Computed values

AgCdGaTe3 (Cc); HSE06 hybrid DFT; volume per atom 32 Å^3/atom
tetragonal Mg4Na2Cs2Sb3As (I4mm, no. 107); MVS; hole effective mass (harmonic mean over directions) 0.611 m₀
tetragonal AlIrCoTi (P4_222, no. 93); GGA-PBEsol; C13 172.1 GPa; C33 285.2 GPa; C44 118.5 GPa; largest atomic spin magnetic moment 0.914 μ_B; isotropic Poisson ratio (VRH) 0.317; polycrystalline longitudinal sound velocity 5.651 km/s
tetragonal AlVHf2 (P4/mmm, no. 123); GGA-PBEsol; DOS near E_F (about ±0.2 eV) 1.143 states/eV per atom; ⟨v_F⟩ 2.681 10⁵ m/s; spin polarization near E_F -19.52 %; largest atomic spin magnetic moment 0.370 μ_B
tetragonal Al3LaMg4 (P4/mmm, no. 123), cell parameters taken from Mg4LaGa3; r2SCAN meta-GGA; DOS near E_F (about ±0.2 eV) 0.349 states/eV per atom; isotropic shear modulus μ (Hill approximation) 35.69 GPa; Hill-averaged Young's modulus 90.27 GPa; C11 103.6 GPa; C12 43.59 GPa; C13 43.11 GPa
tetragonal In4LiY5 (P4/mmm, no. 123), under 1 GPa; GGA-PBEsol; DOS near E_F (about ±0.2 eV) 0.675 states/eV per atom
tetragonal Al3Ni2 (I4/mmm, no. 139), +2.4% strain applied along the [100] axis; GGA-PBEsol; DOS near E_F (about ±0.2 eV) 0.266 states/eV per atom; strain-induced change in total energy 1.470 meV per atom; σ_uniaxial (tensile > 0) 1.629 GPa
Ta3Ru3Pd2 (Pmmm), -0.75% biaxial strain in the (100) plane; PET-OMat-S (machine-learned potential); volume per atom 15 Å^3/atom
cubic Cu4CoNb (F-43m, no. 216), cell parameters taken from NbIrCu4; HSE06 hybrid DFT; net spin moment 0.2 μ_B/atom
orthorhombic AlPd2Sr2 (Fdd2, no. 43), (001) plane strained biaxially by +2%; GGA-PBEsol; calculated band gap 0.0 eV
monoclinic Sn4AtI7 (Cm, no. 8), cell parameters taken from Pb4AtI7; DFT-LDA; m_e* 0.27 m₀
monoclinic GaSCl (P2_1/m, no. 11); r²SCAN+D3(BJ); E − E(R3m) 27.73 meV per atom
Cu2V2Se3S3 (Pm), +0.75% uniaxial strain along [001]; optB88-vdW; DOS near E_F (about ±0.2 eV) 0.592 states/eV per atom
triclinic C16H16N2Te4 (P-1, no. 2); HISS (remark: doubtful); hole effective mass (harmonic mean over directions) 1.622 m₀
monoclinic C4H10Se (P2_1, no. 4), under 2 GPa; r²SCAN+D3(BJ); min. optical phonon freq. at Γ (imag. as negative) 42.51 cm-1
monoclinic Al4FeMnMo6C4 (Cm, no. 8), +1.6% strain applied along the [010] axis; HSE06 hybrid DFT; net spin moment 0.2 μ_B/atom
trigonal MgCa2S3 (P-3m1, no. 164); r2SCAN meta-GGA; elastic-constant Debye temperature T_D 485.8 K
monoclinic Ni3Li7 (C2/m, no. 12); GGA-PBEsol; enthalpy of formation 0.1 eV atom⁻¹
C10H6Al2F4N4 (C2/m); HSE06+D3; calculated smallest valence-to-conduction band gap at the same k-point 4.912 eV; hole effective mass (harmonic mean over directions) 3.372 m₀
ScTa5 (Cmmm), at 1 GPa; optB88-vdW; DOS near E_F (about ±0.2 eV) 1.375 states/eV per atom; enthalpy difference with respect to the Cm structure -92.13 meV per atom
trigonal AlRe8Ti3 (P3m1, no. 156), (0001) plane strained biaxially by +3%; GGA-PBEsol; strain-induced change in total energy 33.94 meV per atom; avg. in-plane stress (+ = tension) 11.23 GPa
Pb3SnSe2Te2 (P4/mmm), +1.5% uniaxial strain along [110]; BLYP; volume per atom 36 Å^3/atom
wurtz-stannite CdCu2SiS4, (010) plane strained biaxially by -0.75%; GGA-PBEsol; volume per atom 19 Å^3/atom [experiment: unstrained CdCu2SiS4 (Pmn21): volume = 19.24 Å³/atom (diffraction)]
CoPt3Al12 (P4/mmm), -1.5% biaxial strain in the (001) plane; r2SCAN meta-GGA (remark: doubtful); strain-induced change in total energy 6.016 meV per atom
tetragonal Zn6AgSc (P4/mmm, no. 123); GGA-PBEsol; calculated band gap 0.0 eV
orthorhombic AgCuNi12Zn2 (Cmmm, no. 65), (001) plane strained biaxially by -2.25%, remaining dimensions unchanged; GGA-PBEsol; mean nearest-neighbour distance 2.399 Å; shortest Ni–neighbor distance in the first coordination shell 2.370 Å; longest Ni bond length in the first coordination shell 2.570 Å
rhombohedral CdPb4Se2Te3 (R3m, no. 160); r2SCAN meta-GGA; m_e* 0.56 m₀
trigonal TiW2Si2C5 (P3m1, no. 156); r2SCAN meta-GGA; volume per atom 12 Å^3/atom
rhombohedral Mo2Zr3C2N3 (R3m, no. 160), under 5 GPa; GGA-PBEsol; volume per atom 11 Å^3/atom
tetragonal PdFeSb (P4/nmm, no. 129); r2SCAN meta-GGA; net spin moment 0.9 μ_B/atom
monoclinic RhCrV2Ta2 (Cm, no. 8); r2SCAN meta-GGA; DOS near E_F (about ±0.4 eV) 0.688 states/eV per atom; ΔE relative to the Amm2 configuration 13.98 meV per atom
monoclinic Pt6Pd (C2/m, no. 12); EAM (force field); volume per atom 15 Å^3/atom